According to DFT (LDA), TaRuO4 in P2_1/c (remark: doubtful: it includes the strain energy of another functional's geometry) has an E_form of -2.4 eV/atom.
At the DFT (PBEsol) level, AgCrS2 in R3m (spins antiparallel between neighbouring (0001) planes) shows a density of 5.351 g cm⁻³ and a mean distance to the closest neighbouring atom of 2.372 angstrom.
At the PBEsol+D3(BJ) level, GaAlP2 in Cm (under uniaxial strain of +2.4% in the [010] direction) shows a conduction-band effective mass of 0.33 mₑ.
Experimentally, unstrained GaP (F-43m) has a volume of 20.24 Å³/atom (diffraction). According to GFN1-xTB (tight binding), wurtzite GaP in P63mc (-1% uniaxial strain along [11-20]) has a V/N of 22 A^3/atom.
At the PET-OMat-S (machine-learned potential) level, Ag6SiWO8 in R3 shows an elastic modulus C44 of 15.16 GPa, a Poisson's ratio from the Hill-averaged bulk and shear moduli of 0.388, a polycrystalline P-wave velocity of 3.129 km s⁻¹, a v_t (polycrystal) of 1.337 km s⁻¹ and a θ_D from elastic constants of 178.7 K.
In experiments on NbSe2 (R3m), the volume is 21.62 Å³/atom (diffraction). At the GFN1-xTB (tight binding) level, 3R-NbSe2 in R3m shows a V/N of 18 A^3/atom.
At the SevenNet-0 (machine-learned potential) level, Ge3C in C2/m shows a V/N of 17 A^3/atom.
According to DFT (PBEsol), Ti4Co5Ni in P4/mmm (remark: doubtful) has a magnetic moment of 0.4 μ_B/atom.
According to PET-OMAD-S (machine-learned potential), Ti3Ge2Si in P63/mmc (remark: without LO-TO splitting) has a highest Γ-point phonon frequency of 377 cm-1.
Experiment gives unstrained SnO2 (rutile, P42/mnm) a band gap of 3.59 eV. According to DFT (PBE), rutile SnO2 (under uniaxial strain of -0.75% in the [001] direction) has a computed energy band gap of 0.7 eV.
At the LDA (VWN) level, Cd2BeS3 in P3m1 shows a directionally averaged hole effective mass (harmonic mean) of 0.381 mₑ.
At the rigid-ion Morse (force field) level, cubic SrTiO3 (+2.25% [111] uniaxial strain, lateral dimensions fixed) shows an E(ε) − E(0) of 6.179 meV/atom and an axial stress under uniaxial loading (tensile positive) of 7.152 GPa.